Simulation summary

When La2MgTiO6 [P21/c] is calculated with revPBE (remark: of the electrons alone, at long wavelengths), the RI is 2.27 and the optical anisotropy Δn is 0.0372.
When tetragonal LuNi2B2C [I4/mmm, No. 139] is calculated with BLYP, the length of lattice vector a is 3.520 Å and the lattice constant c is 10.639 Å. Experiment gives it a = 3.464, c = 10.631 Å (diffraction).
We ran BEEF-vdW on α-MoO3 (remark: without LO-TO splitting) and found that its highest optical phonon frequency at Γ is 1014 cm^-1. In experiments on it, the highest zone-centre phonon is 995 cm⁻¹ (α, orthorhombic, powder, Raman-active modes only, Raman scattering).
We ran B3LYP on Ni2MnGa [Fm-3m] and found that its magnetic moment per atom is 1.36 μB/atom. Experimentally, it has a saturation moment per atom of 1.04 μB.
When Ce2O3 [P-3m1] (on the r2SCAN+U structure) is calculated with r²SCAN+U with independent particles and HSE06's gap, where absorption reaches 1 per μm, the calculated opt. band gap is 2.99 eV. In the lab, Ce2O3 (P-3m1) shows a band gap of 2.4 eV.
We ran r²SCAN0 on monoclinic Na2In2SiS6 [Cc, No. 9] and found that its length of lattice vector a is 11.977 Å, its lattice parameter b is 7.884 Å, its lattice constant c is 12.271 Å and its angle β between lattice vectors a and c is 108.23 deg.
We ran hybrid DFT (HSE06) on rock-salt RbBr [Fm-3m, No. 225] and found that its θD is 137 K. Measurements on RbBr (Fm-3m) find a Debye temperature of 131 K (calorimetric, limit T to 0 K).
We ran revPBE+D3 on A15 Nb3Al [Pm-3n, No. 223] and found that its magnetic moment per atom is 0.00 μB/atom.
We ran r²SCANh on cubic Laves phase HfV2 and found that its isotropic shear modulus is 59.4 GPa, its E (polycrystalline average) is 154 GPa, its isotropic Poisson's ratio is 0.293, its elastic stiffness c11 is 202 GPa, its elastic stiffness c12 is 66.9 GPa and its elastic stiffness c13 is 90.8 GPa. When it is measured, the Poisson's ratio is 0.37 (300 K, ultrasonic), the C11 is 128 GPa (Laves C15, 200 K) and the C12 is 102 GPa (Laves C15, 200 K).
When CdSiP2 chalcopyrite is calculated with PBE+D3, the isotropic shear modulus is 39.4 GPa, the E (polycrystalline average) is 102 GPa, the isotropic Poisson's ratio is 0.293, the elastic stiffness c11 is 123 GPa, the elastic stiffness c12 is 60.4 GPa and the elastic stiffness c13 is 67.2 GPa.
We ran HSE06+D3 on tetragonal Tl4PbTe3 [I4/mcm, No. 140] and found that its calculated smallest direct gap is 0.16 eV. As measured, Tl4PbTe3 (I4/mcm) has a band gap of 0.19 eV (tetragonal, single crystal, ellipsometry / UV-vis diffuse reflectance).
We ran PBEsol, Reuss's bound at 300 K, on the crystal relaxed again in that on zinc-blende InSb and found that its incompressibility is 42 GPa. As measured, it has a bulk modulus of 47.4 GPa (zincblende).
We ran r²SCAN+rVV10, Reuss's bound, as under hydrostatic pressure on stibnite Sb2S3 and found that its incompressibility is 25 GPa. Experiment gives it a bulk modulus of 26.9 GPa.
When D03 Fe3Ga is calculated with DFT (PBEsol), the mean atomic volume is 11.4 Å³ per atom. Measurements on Fe3Ga (Pm-3m) find a volume of 12.45 Å³/atom (diffraction).
When calcite-type FeBO3 is calculated with RPBE, the formation enthalpy is -1.65 eV per atom.
We ran vdW-DF2 on spinel ZnFe2O4 (remark: without LO-TO splitting) and found that its highest optical phonon frequency at Γ is 570 cm^-1. Experiment gives it a highest zone-centre phonon of 647 cm⁻¹ (spinel, 300 K, Raman spectroscopy).